DFT results

Within r²SCAN, a (010) slab of Au₆Ag₅Ge (space group C2/m) (4.3 Å thick film) is found to have a work function φ of 4.6 eV.
A substitutional hafnium impurity at the yttrium site in YNiAl₅ (space group P4/mmm) (dopant: Hf, 16.7%) was studied in HSE, where its density of states within about 0.4 eV of the Fermi energy equals 0.264 states/eV per atom.
A substitutional copper impurity at the gallium site in zinc-blende GaSb (space group F-43m) (site fraction 1/16) was studied in r²SCAN, where its lattice parameter a equals 6.104 angstrom, its average distance from the impurity site to the 4 nearest atoms equals 2.518 angstrom and its relative variation of the volume per atom equals -1.253 %.
Mo substituting for V in NbVP (space group P31m) (1 in 9) was studied in r²SCAN-L (remark: doubtful: it includes the strain energy of another functional's geometry), where its substitutional energy equals 0.5 eV.
Within MS-B86bl, a slab cut parallel to the (001) plane of ZrTiSn (ca. 8 Å thick, in the ordered crystal's own setting, outermost Sn sites occupied by Ga) is found to have a density of states within about 0.2 eV of the Fermi energy of 0.684 states/eV per atom, a DOS spin polarization near EF of 6.19 % and a largest atomic spin magnetic moment of 0.740 μB.
A sheet of Sb4SSeTe4 (space group Cm) (1 layer) was studied in r²SCAN+D3(BJ), where its enthalpy of formation equals -0.1 eV atom⁻¹.
A substitutional zirconium impurity at the tungsten site in V₆WGe (space group Pm-3) (site fraction 1/4) was studied in r²SCAN+rVV10, where its density of states within about 0.4 eV of the Fermi energy equals 0.896 states/eV per atom.
A (100) slab of In₃N₂P (space group Imm2) (3.7 Å thick film) was studied in HISS, where its calculated min. direct gap equals 2.961 eV.
A neutral missing aluminum atom in NbCuAl₂ (space group P4/mmm) (32-atom supercell, referenced to the pure elements) was studied in HSE (remark: doubtful: it includes the strain energy of another functional's geometry), where its formation energy equals 2.9 eV.
Within GGA-PBEsol, LaMn12 (space group I4/mmm) (remark: doubtful) is found to have an enthalpy of formation of 0.0 eV atom⁻¹.
A (010) slab of Pb₅CdSe₆ (space group C2/m) (12.8 Å thick film) was studied in BLYP (remark: doubtful: it includes the strain energy of another functional's geometry), where its surface formation energy equals 0.1 J/m2.
The (010) surface of AgMnO4 (space group P21/c) (4.2 Å film) was studied in r²SCAN+rVV10, where its conduction band minimum below the vacuum level equals 5.5 eV.
Within r²SCAN+D3(BJ), ordered Hf₀.₅Zr₀.₂₅Ti₀.₂₅Se₂ (space group P2) is found to have an average interlayer spacing of 6.144 angstrom.
Within HSE, a neutral missing carbon atom (site 1 of 2) in Hf₄C₃Sb (space group P6₃/mmc) (48 atoms/cell) is found to have a density of states within about 0.4 eV of the Fermi energy of 0.302 states/eV per atom.
Within HSE, Ti₃Ta₂Al₂C₃ (space group R-3m) is found to have a density of states within about 0.4 eV of the Fermi energy of 0.247 states/eV per atom.
Within SOGGA, a slab cut parallel to the (110) plane of TiTa₂Ru₄Al (around 9 angstroms thick, outermost aluminum swapped out for iridium) is found to have a work function φ of 4.7 eV.
A neutral Pt vacancy in ScRhPt2 (space group P4/mmm) (32-atom cell) was studied in r²SCAN, where its density of states within about 0.4 eV of the Fermi energy equals 0.776 states/eV per atom.
Within HISS, a (110) slab of LaScGa₂ (space group Fm-3m) (5.0 Å thick film) is found to have a density of states within about 0.2 eV of the Fermi energy of 0.955 states/eV per atom.
Within LDA, Hf substituting for Nb in 2H-NbSe2 (space group P63/mmc) (1 in 8) (remark: doubtful: the cells may differ in a second way, such as a distortion that only some of them made, so their differences needn't come from the stated change) is found to have a density of states within about 0.4 eV of the Fermi energy of 0.662 states/eV per atom.
Within r²SCAN, a substitutional indium impurity at the silicon site in CrFeSi (space group F-43m) (site fraction 1/16) is found to have a lattice parameter a of 5.338 angstrom, an average distance from the impurity site to the 4 nearest atoms of 2.463 angstrom and a relative variation of the volume per atom of 1.506 %.
Within PET-OMat-S (machine-learned potential), ZnCN₂ (space group R-3m) is found to have a volume of 11 A^3/atom. Measurements on ZnCN2 (I-42d) find a volume of 13.16 Å³/atom (293 K, diffraction).
Within SG4, Sr₄PoS₃ (space group Pm-3m) is found to have a mean electronic dielectric constant ε∞ of 5.411, a zero-frequency electronic refractive index (directional average) of 2.326 and a double refraction (ne − no) of 0.000.
A substitutional niobium impurity at the tungsten site in W₂B (space group I4/mcm) (site fraction 1/16) was studied in GGA-PBEsol, where its substitutional energy equals -0.4 eV.
Within GGA-PBEsol, Y₃CuAl₃Ge₂ (space group P-62m) (remark: without LO-TO splitting) is found to have a maximum zone-center phonon frequency (no LO-TO splitting) of 311 cm^-1.
Within r²SCAN, a substitutional chromium impurity at the vanadium site in V₄PS₈ (space group F-43m) (site fraction 1/8) (remark: doubtful) is found to have a density of states within about 0.4 eV of the Fermi energy of 0.321 states/eV per atom, a DOS spin polarization near EF of -16.54 %, a net spin magnetic moment per cell of 6.196 μB and a largest atomic spin magnetic moment of 1.352 μB.
Within LDA, a neutral Ta-on-Hf antisite in Hf2Ta3NbC6 (space group P-1) (24-atom cell, from the pure elements) (remark: doubtful: it includes the strain energy of another functional's geometry) is found to have a formation energy of 1.1 eV.
Ti3Mo2C5 (space group C2/m) was studied in HSE, where its enthalpy of formation equals -0.6 eV atom⁻¹.
Within HSE, RuSn₂ (space group I4/mcm) is found to have a density of states within about 0.4 eV of the Fermi energy of 0.469 states/eV per atom.
Within r²SCAN+rVV10, a neutral missing silver atom (9-fold site) in Sc₃Ag₄Ge₂ (space group P31m) (27 atoms/cell) is found to have a density of states within about 0.4 eV of the Fermi energy of 0.494 states/eV per atom.
Within LDA, NaCl-type TmS is found to have a calculated bandgap of 0.0 eV.
A substitutional antimony impurity at the mercury site in coloradoite (HgTe) (dopant: Sb, 6.25%) was studied in GGA-PBEsol (remark: doubtful: the k-mesh, or the interpolation on it, may be too coarse), where its power reflection coefficient at 589 nm equals 35.37 %, its refractive index n (λ = 589 nm) equals 3.279 and its absorption index k at 589 nm equals 1.409.
A substitutional iron impurity at the cobalt site (site 1 of 3) in TiRu₂IrCo₄ (space group C2/m) (site fraction 1/16) was studied in HISS (remark: doubtful: the cells may be in different spin or electronic states, so their differences needn't come from the stated change), where its density of states within about 0.4 eV of the Fermi energy equals 0.329 states/eV per atom and its net spin magnetic moment per cell equals 35.89 μB.